At the DFT-r2SCAN level, the (110) surface of B2 WMo in Pm-3m (8.9 Å film) shows a workfunction of 4.73 eV.
According to DFT-r2SCAN, a (110)-oriented cubic MoCoSi surface in F-43m, #216 (slab thickness = 9.8 Å) (remark: doubtful: it includes the strain energy of another functional's geometry) has a surface energy of 2.05 J/m².
According to RPBE, the (110) surface of KNaAu2 in P4/mmm (10.7 Å film) has a workfunction of 2.53 eV.
According to DFT (LDA), the (10-10) facet of moncheite (PtTe₂) (slab thickness = 7.0 Å) has a theoretical bandgap energy of 0.00 eV. As measured, PtTe2 (1T monolayer, P-3m1) has a band gap of 0.51 eV (monolayer, film, scanning tunneling spectroscopy).
At the DFT-PBEsol level, CuPt-ordered InGaSb₂ shows a cell volume per atom of 31.6 Å^3/atom.
According to DFT-PBEsol, a (11-20)-oriented rhombohedral Ga₃AlAs₄ surface in R3m, #160 (slab thickness = 10.0 Å) has an IP of 5.03 eV.
At the DFT-HSE06 level, the Mo_Te⁰ defect (next to 3 Mo) in trigonal WMoSe₂Te₂ in P3m1, #156 (calculated in a cell of 24 atoms) shows a theoretical occupied-unoccupied gap of 0.594 eV, a total spin magnetic moment of the cell of 2 Bohr magnetons and a largest on-site spin moment of 1.896 Bohr magnetons.
At the DFT-PBEsol level, monoclinic Nb₆C₅ in C2/m, #12 (remark: doubtful: it includes the strain energy of another functional's geometry) shows a formation energy from the elements of -0.73 eV per atom.
According to DFT (LDA), a (100)-oriented orthorhombic Ga₂Al₃As₅ surface in Imm2, #44 (slab thickness = 4.1 Å) has an IP of 5.69 eV.
At the HSE06@PBE level, a 2D form of triclinic HgSbS₃ in P-1, #2 (1L) shows an electron affinity χ of 4.67 eV.
According to DFT-PBE, a (11-20)-oriented CuPt-ordered GaAlAs₂ surface in R3m, #160 (slab thickness = 6.1 Å) has a theoretical bandgap energy of 0.36 eV.
At the DFT-PBEsol level, a 2D form of In₄Ga₂SeS₅ (remark: doubtful) shows an IP of 6.11 eV.